Computed values

ScHfNi (P4/nmm, tetragonal)
functional: HSE
density of states N(E) averaged over approximately E$_F$ ± 0.2 eV: 0.699 states/eV per atom

MgLaCu2Ge2 (P-3m1)
functional: vdW-DF-cx
density of states N(E) averaged over approximately E$_F$ ± 0.2 eV: 0.382 states/eV per atom

SrCu$_2$Sn$_2$ (C2/m, monoclinic)
functional: r²SCAN
density of states N(E) averaged over approximately E$_F$ ± 0.2 eV: 0.383 states/eV per atom

NaMgAgF6 (P312), on the lattice of NaMgCuF6
functional: r2SCAN+SOC
remark: doubtful: a missing or small moment may come from starting with too little spin, or none
density of states N(E) averaged over approximately E$_F$ ± 0.2 eV: 1.124 states/eV per atom

Sn$_2$Si$_3$ (Imm2, orthorhombic), at 6 GPa
functional: GGA-PBEsol
density of states N(E) averaged over approximately E$_F$ ± 0.2 eV: 0.085 states/eV per atom

Sc$_2$Rh$_4$ZnGa (P4/mmm, tetragonal)
functional: r²SCAN
density of states N(E) averaged over approximately E$_F$ ± 0.2 eV: 0.307 states/eV per atom

TaMo$_5$ (P2/m, monoclinic)
functional: AM05
density of states N(E) averaged over approximately E$_F$ ± 0.2 eV: 0.506 states/eV per atom

Pd$_4$Se (P-42$_1$c, tetragonal), +3.6% uniaxial strain along [001], other dimensions held
functional: GGA-PBEsol
density of states N(E) averaged over approximately E$_F$ ± 0.2 eV: 0.478 states/eV per atom
strain energy: 11.48 meV atom⁻¹
uniaxial stress (tension positive): 6.260 GPa

ZrPd (P4/nmm)
functional: r2SCAN+SOC
density of states N(E) averaged over approximately E$_F$ ± 0.2 eV: 0.768 states/eV per atom

FeC$_2$N$_2$S$_2$ (C2/m, monoclinic), +0.75% uniaxial strain along [100]
functional: BEEF-vdW
remark: not the ground state
density of states N(E) averaged over approximately E$_F$ ± 0.2 eV: 0.411 states/eV per atom
spin polarization around the Fermi energy: -99.99 %
maximum atom-resolved spin moment: 3.453 Bohr magnetons
strain energy: -0.046 meV atom⁻¹
uniaxial stress (tension positive): 0.773 GPa
measured: unstrained FeC2N2S2 (C2/m): ordered moment = 4.95 μB (for Fe, 10 K, neutron powder diffraction)

MoNi$_2$Al (P6$_3$/mmc, hexagonal)
functional: OFR2
density of states N(E) averaged over approximately E$_F$ ± 0.2 eV: 0.925 states/eV per atom

Zr2N (I41/amd), +1.5% biaxial strain in the (001) plane
functional: r²SCAN
density of states N(E) averaged over approximately E$_F$ ± 0.2 eV: 0.442 states/eV per atom
strain energy: 8.126 meV atom⁻¹
average of the two in-plane principal stresses (tension taken as positive): 5.049 GPa